First-principles data

Formula & Symmetry & Case & Functional & Remark & Result & observed \\
\hline
PdPtNb2Si2 & Pmn2_1 & under biaxial strain of +3% in the (001) plane & PBEsol & - & lattice constant a 3.897 Å; lattice parameter b 6.590 Å; cell parameter along the c axis 7.206 Å; D_calc 9.753 g/cm³; ⟨dNN⟩ 2.478 Å; minimum distance from Nb to its nearest neighbors 2.648 Å & - \\
GaIn3Sb4 & P-43m & - & PET-OMAD-S (machine-learned potential) & - & B0 42 GPa & - \\
Nb2Ta3C5 & Cm & - & MACE-MPA-0 (machine-learned potential) & - & B0 312 GPa & - \\
Al2B3N5 & R3m & - & PBEsol & - & directionally averaged hole effective mass (harmonic mean) 1.017 m0 & - \\
BiSbS3 & - & sheet & LAK & doubtful & EA 4.96 eV & - \\
CaAl2Si2-type BaCd2As2 & P-3m1 & - & PET-MAD-S 1.6 (machine-learned potential) & - & B0 48 GPa & - \\
Al2PAs & Cm & - & PET-OMAD-S (machine-learned potential) & - & ΘD (elastic) 422.7 K & - \\
ZrSiO4 & F-43m & - & PBE & - & polycrystalline Poisson's ratio ν (Hill average) 0.408; longitudinal wave velocity of the polycrystalline aggregate 7.783 km s⁻¹; transverse wave speed cT in a polycrystalline solid 3.072 km s⁻¹; ΘD (elastic) 361.0 K & ZrSiO4 (I41/amd): Debye temperature = 718 K (single crystal, from elastic constants, mean sound speed from measured single-crystal elastic constants); ZrSiO4 (zircon, I41/amd): Poisson's ratio = 0.25 (298 K); ZrSiO4 (zircon, metamict): longitudinal speed of sound = 8.308 km/s (single crystal, 298 K, metamict (radiation-damaged), Hill average from single-crystal elastic constants, ultrasonic pulse), transverse speed of sound = 4.479 km/s (single crystal, 298 K, metamict (radiation-damaged), Hill average from single-crystal elastic constants, ultrasonic pulse) \\
gamma-GaSe & R3m & +2% biaxial strain in the (0001) plane & PBE+D3 & - & E(ε) − E(0) 6.224 meV/atom; average in-plane normal stress (+ tensile, − compressive) 1.960 GPa & - \\
Sn3GeO8 & Immm & under biaxial strain of +0.5% in the (100) plane & HSE06@PBE & - & calculated band gap 2.73 eV & - \\
Te-I & - & - & TPSS & without LO-TO splitting & highest-frequency Γ mode without LO–TO splitting 133 cm-1 & highest zone-centre phonon = 141 cm⁻¹ (Raman at room temperature) \\
Zn2STe & P3m1 & at 0.5 GPa & Stillinger-Weber (force field) & - & lowest q = 0 optical phonon frequency ν_opt (minus sign if imaginary) 84.89 cm-1 & - \\
NiPt3GeSi3 & Pm & - & LDA & - & density of states within about 0.2 eV of the Fermi energy 0.288 states/eV per atom & - \\
VCo3 & I4/mmm & - & MACE-MPA-0 (machine-learned potential) & - & cell volume per atom 11.1 Å³ per atom & VCo3 (P6/mmm): volume = 11.21 Å³/atom (diffraction) \\
CoAg3 & R-3m & - & MACE-MPA-0 (machine-learned potential) & - & VRH shear modulus G 31.78 GPa; Young's modulus E in the Hill approximation 86.10 GPa; C11 170.1 GPa; C12 88.84 GPa; C13 56.58 GPa; C33 152.2 GPa & - \\
TaScBa2O6 & P4/mmm & P4/mmm site ordering, fraction of unlike pairs = 67% & MACE-MPA-0+D3(BJ) (machine-learned potential) & - & formation energy -3.39 eV per atom & - \\
ScYTi2O6 & P3m1 & at 6 GPa & PBE & - & density of states within about 0.2 eV of the Fermi energy 0.402 states/eV per atom; spin polarization near the Fermi level 94.42 %; largest local magnetic moment (spin contribution) 0.900 Bohr magnetons & - \\
LuYNi4Si4 & C2/m & +1.5% biaxial strain in the (001) plane & PBEsol & - & density of states within about 0.2 eV of the Fermi energy 0.626 states/eV per atom; E(ε) − E(0) 5.645 meV/atom; average in-plane normal stress (+ tensile, − compressive) 4.165 GPa & - \\
galena (PbS) & Fm-3m & +2.4% uniaxial strain along [001] & PBEsol & without LO-TO splitting & highest-frequency Γ mode without LO–TO splitting 79 cm-1 & unstrained PbS (Fm-3m): highest zone-centre phonon = 65.04 cm⁻¹ (300 K, zone-centre TO phonon) \\
Ba2LaNbO6 & C2/m & - & r2SCAN & - & minimum distance from La to its nearest neighbors 2.387 Å; first-shell La bond distance (max.) 2.394 Å & - \\
NbTaO4 & Cmmm & at 3 GPa & PBE & - & density of states within about 0.2 eV of the Fermi energy 0.505 states/eV per atom & - \\
SnCuAg2 & P-6m2 & - & PET-MAD-S 1.6 (machine-learned potential) & - & B0 84 GPa & - \\
Co6WTa & P4/mmm & - & PBEsol & - & cell volume per atom 11.4 Å³ per atom & - \\
bunsenite (NiO) & - & under biaxial strain of -1.2% in the (001) plane & rigid-ion Morse (force field) & not the ground state & cell volume per atom 9.0 Å³ per atom & unstrained NiO (Fm-3m): volume = 9.12 Å³/atom (diffraction) \\